Simulation summary

HSE06 hybrid DFT run on orthorhombic AlIn₄P₄As in Imm2 finished: electron effective mass m* = 0.10 m_0
r2SCAN meta-GGA run on rock-salt GaN in Fm-3m, -3% (111) biaxial strain, out-of-plane dimension fixed (remark: without LO-TO splitting) finished: top zone-centre optical mode = 335 cm-1; vs measured: unstrained GaN (F-43m): highest zone-centre phonon = 552 cm⁻¹
optB88-vdW run on tetragonal Sc₂PN in P4/mmm (remark: without LO-TO splitting) finished: top zone-centre optical mode = 443 cm-1
DFT (PBEsol) run on orthorhombic GaLaOS₂ in Pbcm finished: static dielectric constant = 23.0
DFT (PBEsol) run on cubic PbZr₃Ca₄O₁₂ in Im-3m finished: softest optical mode frequency at q = 0 (negative if unstable) = -233.8 cm-1, mean high-frequency relative permittivity = 4.728, directionally averaged long-wavelength refractive index = 2.174, optical anisotropy Δn (ne − no) = 0.000
r²SCAN50 run on cubic InN in F-43m finished: computed Eg = 3.18 eV; vs measured: band gap = 0.61 eV (zincblende, direct)
DFT (PBEsol) run on tetragonal Na₂RbLiS₂ in P4mm finished: electron effective mass m* = 0.31 m_0
HSE06 hybrid DFT run on monoclinic Zn₄SeS₂Te in Cm, +3.6% [100] uniaxial strain, lateral dimensions fixed (remark: without LO-TO splitting) finished: top zone-centre optical mode = 271 cm-1
HSE06 hybrid DFT run on rhombohedral AlGaNAs in R3m finished: mean atomic volume = 16.3 Å3/atom
DFT-LDA run on rhombohedral ZnSiN₂ in R-3m finished: incompressibility = 265 GPa
optB86b-vdW run on tetragonal Mg₄CdS₄Se in I-4m2, (110)-plane biaxial strain: -1.5% finished: computed minimum direct band gap = 2.516 eV
PET-MAD-S 1.6 (machine-learned potential) run on BaInBi in P3m1 finished: second-order elastic constant C44 = 22.62 GPa, VRH Poisson's ratio = 0.315, longitudinal sound speed in the polycrystalline material = 2.718 km s⁻¹, polycrystalline shear wave velocity = 1.412 km s⁻¹, elastic-constant Debye temperature TD = 140.5 K
DFT (PBEsol) run on CsK2Cu3As2 in R-3m finished: incompressibility = 27 GPa
HSE06 hybrid DFT run on Cr2O in P-3m1 (remark: not the ground state; doubtful; without LO-TO splitting) finished: top zone-centre optical mode = 488 cm-1
HSE06 hybrid DFT run on trigonal FeSc₅Po₆ in P-31m (remark: not the ground state) finished: largest atomic spin magnetic moment = 2.918 μB
PET-OMAD-S (machine-learned potential) run on VCr3 in Fm-3m finished: mean atomic volume = 11.5 Å3/atom
DFT (PBEsol) run on cubic GaCuRhTi in F-43m, (111)-plane biaxial strain: -1.2% finished: mean atomic volume = 13.4 Å3/atom
r2SCAN meta-GGA run on tetragonal AlPt₂ScCa in I-4m2 finished: D(E) averaged from about 0.2 eV below to about 0.2 eV above EF = 0.507 states/eV per atom, direction-averaged Drude plasma frequency = 4.128 eV, intraband plasma energy for polarisation parallel to the basal plane = 4.125 eV, ωp ∥ c = 4.134 eV, orientation-averaged ρλ product = 16.03 10⁻¹⁶ Ω m², (ρλ)_ab = 15.98 10⁻¹⁶ Ω m²
HSE06 hybrid DFT run on monoclinic Ti₂ZrS₅Se in Cm (remark: doubtful) finished: electron effective mass m* = 0.63 m_0
HSE06+D3(BJ) run on monoclinic SnW₂S₃Se₃ in Cm, +1.6% (001) biaxial strain, out-of-plane dimension fixed finished: computed minimum direct band gap = 0.917 eV, E_strained − E_unstrained = 7.387 meV atom⁻¹, ⟨σ∥⟩ (tension positive) = 3.599 GPa
PET-OMat-S+D3(BJ) (machine-learned potential) run on Zn7S2Se2Te3 in R3m finished: formation energy = -0.55 eV atom⁻¹
GW (G0W0@HSE06) run on trigonal GaCdInF₆ in P312, (0001)-plane biaxial strain: +1.2% finished: computed Eg = 5.83 eV
PET-OMAD-S (machine-learned potential) run on HfPtPdZn in I-4m2 finished: mean atomic volume = 15.6 Å3/atom
HISS+SOC run on rhombohedral Hg₄S₃Te in R3m finished: mean atomic volume = 27.3 Å3/atom
r2SCAN meta-GGA run on LiAg3TiSe2S2 in Cmm2 finished: D_calc = 4.555 g/cc, mean nearest-neighbour distance = 2.464 Å, length of lattice vector a = 8.494 Å, b = 8.547 Å, c-axis lattice parameter = 6.030 Å, average distance d_avg from Se to the 5 nearest atoms = 2.646 Å
r2SCAN meta-GGA run on tetragonal ZnNi₃Ag₂ in P4/mmm finished: softest optical mode frequency at q = 0 (negative if unstable) = 89.50 cm-1
r2SCAN meta-GGA run on tetragonal In₂TeS₄ in I4/m finished: direction-averaged hole mass mh (harmonic mean) = 2.331 m_0
PET-MAD-S 1.6 (machine-learned potential) run on hexagonal Zn₃CuSc₃Si₂ in P-62m (remark: without LO-TO splitting) finished: top zone-centre optical mode = 331 cm-1
optB86b-vdW run on monoclinic Mn₂Pd₂Sr₂Si₃Ge in C2 (remark: doubtful: it includes the strain energy of another functional's geometry) finished: formation energy = -0.52 eV atom⁻¹
DSH run on Mg2HfZrN4 in P2/m, +1.2% biaxial strain in the (010) plane finished: computed minimum direct band gap = 2.249 eV
DFT (PBEsol) run on cubic TaAg₃Se₄ in P-43m (remark: without LO-TO splitting) finished: top zone-centre optical mode = 250 cm-1
PET-OMat-S (machine-learned potential) run on tetragonal YSbV₂O₈ in I-4m2 finished: mean atomic volume = 13.9 Å3/atom